Crystal & Symmetry & Case & experiment & Theory & Result \\
\hline
In$_{2}$Al$_{4}$P$_{3}$As$_{3}$ & P3m1, No. 156 & biaxially strained by +2% in the (0001) plane & - & HSE06 & cell length a 4.122 angstrom; unit cell dimension c 19.65 angstrom; D$_{calc}$ 3.763 g/cc; ⟨d$_{NN}$⟩ 2.445 angstrom; minimum first-shell coordination distance d$_{min}$ of Al 2.360 angstrom; maximum first-shell bond length around aluminum 2.503 angstrom \\
AgInC$_{4}$N$_{4}$ & P$\bar{4}$3m, No. 215 & 1.5 GPa & - & r²SCAN & cell length a 6.307 angstrom; D$_{calc}$ 2.163 g/cc; ⟨d$_{NN}$⟩ 1.352 angstrom; minimum first-shell coordination distance d$_{min}$ of Ag 2.183 angstrom; maximum first-shell bond length around silver 2.183 angstrom; volume change -4.391 % \\
rock-salt CaSe & Fm-3m & - & a = 5.92 Å (cF8), density = 3.77 g/cm³ (B1) & r²SCAN & cell length a 5.943 angstrom; D$_{calc}$ 3.767 g/cc; ⟨d$_{NN}$⟩ 2.972 angstrom; mean separation ⟨d⟩ between calcium and its 6 closest neighbors 2.972 angstrom \\
NaLuPo$_{2}$ & R$\bar{3}$m, No. 166 & - & - & r²SCAN & cell length a 4.454 angstrom; unit cell dimension c 23.09 angstrom; D$_{calc}$ 7.733 g/cc; ⟨d$_{NN}$⟩ 3.170 angstrom; mean separation ⟨d⟩ between polonium and its 6 closest neighbors 3.214 angstrom \\
LaAg$_{2}$In$_{2}$ & Fmmm, No. 69 & - & - & PBEsol & cell length a 6.593 angstrom; b 6.581 angstrom; unit cell dimension c 11.02 angstrom; D$_{calc}$ 8.121 g/cc; ⟨d$_{NN}$⟩ 2.883 angstrom; mean separation ⟨d⟩ between indium and its 5 closest neighbors 2.715 angstrom \\
Sn$_{2}$TaNbO$_{7}$ & Cm, No. 8 & uniaxial strain ∥ [001]: +2% & - & r²SCAN & cell length a 8.068 angstrom; b 6.970 angstrom; unit cell dimension c 5.589 angstrom; D$_{calc}$ 6.602 g/cc; ⟨d$_{NN}$⟩ 1.938 angstrom; minimum first-shell coordination distance d$_{min}$ of Sn 2.170 angstrom \\
Rb$_{2}$TiF$_{4}$Cl$_{2}$ & C2/m, No. 12 & - & - & HSE06 & cell length a 12.55 angstrom; b 6.144 angstrom; unit cell dimension c 5.225 angstrom; D$_{calc}$ 3.019 g/cc; ⟨d$_{NN}$⟩ 2.218 angstrom; β (conventional cell) 92.90 deg \\
Ti$_{4}$RuAg & P4/mmm, No. 123 & - & - & r²SCAN & cell length a 3.027 angstrom; unit cell dimension c 10.61 angstrom; D$_{calc}$ 6.839 g/cc; ⟨d$_{NN}$⟩ 2.736 angstrom \\
Ca2Zn2In & Immm & - & - & r²SCAN & cell length a 4.549 angstrom; b 5.647 angstrom; unit cell dimension c 9.401 angstrom; D$_{calc}$ 4.479 g/cc; ⟨d$_{NN}$⟩ 2.839 angstrom \\
YTiNO2 & I212121 & - & - & HSE06 & cell length a 5.436 angstrom; b 5.473 angstrom; unit cell dimension c 7.639 angstrom; D$_{calc}$ 5.342 g/cc; ⟨d$_{NN}$⟩ 2.024 angstrom \\
KNaAg$_{2}$C$_{4}$N$_{4}$ & P2/m, No. 10 & 8 GPa & - & PBEsol & cell length a 6.113 angstrom; b 3.232 angstrom; unit cell dimension c 8.496 angstrom; D$_{calc}$ 3.804 g/cc; ⟨d$_{NN}$⟩ 1.520 angstrom; minimum first-shell coordination distance d$_{min}$ of Ag 2.004 angstrom \\
V$_{5}$Ge & Cmmm, No. 65 & 5 GPa & - & r²SCAN & cell length a 4.103 angstrom; b 12.21 angstrom; unit cell dimension c 3.113 angstrom; D$_{calc}$ 6.969 g/cc; ⟨d$_{NN}$⟩ 2.535 angstrom; minimum first-shell coordination distance d$_{min}$ of Ge 2.575 angstrom \\
Z-phase TaCrN & P4/nmm & +1.5% biaxial strain in the (001) plane & - & r²SCAN & cell length a 3.040 angstrom; unit cell dimension c 7.317 angstrom; D$_{calc}$ 12.13 g/cc; ⟨d$_{NN}$⟩ 2.099 angstrom; minimum first-shell coordination distance d$_{min}$ of Ta 2.176 angstrom; maximum first-shell bond length around tantalum 2.290 angstrom \\
ScInAl$_{2}$N$_{4}$ & P2/m, No. 10 & 2 GPa & - & r²SCAN & cell length a 5.243 angstrom; b 3.053 angstrom; unit cell dimension c 5.319 angstrom; D$_{calc}$ 5.572 g/cc; ⟨d$_{NN}$⟩ 2.107 angstrom; minimum first-shell coordination distance d$_{min}$ of Al 2.063 angstrom \\
tetragonal Cu$_{2}$HgI$_{4}$ & - & - & a = 6.08, c = 12.218 Å (β), density = 6.116 g/cm³ (tetragonal (red)) & HSE06 & cell length a 6.174 angstrom; unit cell dimension c 12.62 angstrom; D$_{calc}$ 5.768 g/cc; ⟨d$_{NN}$⟩ 2.671 angstrom; minimum first-shell coordination distance d$_{min}$ of I 2.645 angstrom; maximum first-shell bond length around iodine 2.832 angstrom \\
GaAlNP & Pmc2$_{1}$, No. 26 & 3 GPa & - & r²SCAN & cell length a 3.485 angstrom; b 6.002 angstrom; unit cell dimension c 5.647 angstrom; D$_{calc}$ 3.985 g/cc; ⟨d$_{NN}$⟩ 2.028 angstrom; minimum first-shell coordination distance d$_{min}$ of Al 1.886 angstrom \\
ZnAs & Pbca & -1.6% uniaxial strain along [010] & ZnAs (Pbca): a = 5.673, b = 7.275, c = 7.557 Å (300 K, diffraction, on the paper's own axes) & r²SCAN & cell length a 5.706 angstrom; b 7.125 angstrom; unit cell dimension c 7.585 angstrom; D$_{calc}$ 6.044 g/cc; ⟨d$_{NN}$⟩ 2.438 angstrom; minimum first-shell coordination distance d$_{min}$ of As 2.424 angstrom \\
RbLiBr$_{2}$ & Immm, No. 71 & 3 GPa & - & r²SCAN & cell length a 4.109 angstrom; b 7.135 angstrom; unit cell dimension c 15.11 angstrom; D$_{calc}$ 3.782 g/cc; ⟨d$_{NN}$⟩ 2.650 angstrom; minimum first-shell coordination distance d$_{min}$ of Br 2.417 angstrom \\
Ca2MgPAs & Cmc21 & +1.6% biaxial strain in the (010) plane & - & r²SCAN & cell length a 4.286 angstrom; b 15.77 angstrom; unit cell dimension c 7.402 angstrom; D$_{calc}$ 2.792 g/cc; ⟨d$_{NN}$⟩ 2.720 angstrom; minimum first-shell coordination distance d$_{min}$ of Mg 2.543 angstrom \\
WRu$_{3}$Al$_{2}$ & P4/mmm, No. 123 & - & - & PBEsol & cell length a 2.996 angstrom; unit cell dimension c 9.134 angstrom; D$_{calc}$ 10.96 g/cc; ⟨d$_{NN}$⟩ 2.595 angstrom; mean separation ⟨d⟩ between aluminum and its 14 closest neighbors 2.768 angstrom \\
W$_{2}$AlC & P6$_{3}$/mmc, No. 194 & - & - & r²SCAN & cell length a 2.982 angstrom; unit cell dimension c 13.68 angstrom; D$_{calc}$ 12.83 g/cc; ⟨d$_{NN}$⟩ 2.286 angstrom; minimum first-shell coordination distance d$_{min}$ of Al 2.775 angstrom; maximum first-shell bond length around aluminum 2.982 angstrom \\
Ca$_{2}$MgPd$_{2}$ & Immm, No. 71 & biaxially strained by +1.6% in the (001) plane & - & r²SCAN & cell length a 4.379 angstrom; b 5.999 angstrom; unit cell dimension c 8.768 angstrom; D$_{calc}$ 4.575 g/cc; ⟨d$_{NN}$⟩ 2.854 angstrom; minimum first-shell coordination distance d$_{min}$ of Ca 3.076 angstrom \\
InGaSTe2 & Cc & -1% biaxial strain in the (001) plane & - & r²SCAN & cell length a 12.49 angstrom; b 7.154 angstrom; unit cell dimension c 8.168 angstrom; D$_{calc}$ 4.989 g/cc; ⟨d$_{NN}$⟩ 2.431 angstrom; minimum first-shell coordination distance d$_{min}$ of Te 2.643 angstrom \\
Nb3CN2 & P-62m & - & - & r²SCAN & cell length a 5.174 angstrom; unit cell dimension c 2.860 angstrom; D$_{calc}$ 7.983 g/cc; ⟨d$_{NN}$⟩ 2.240 angstrom \\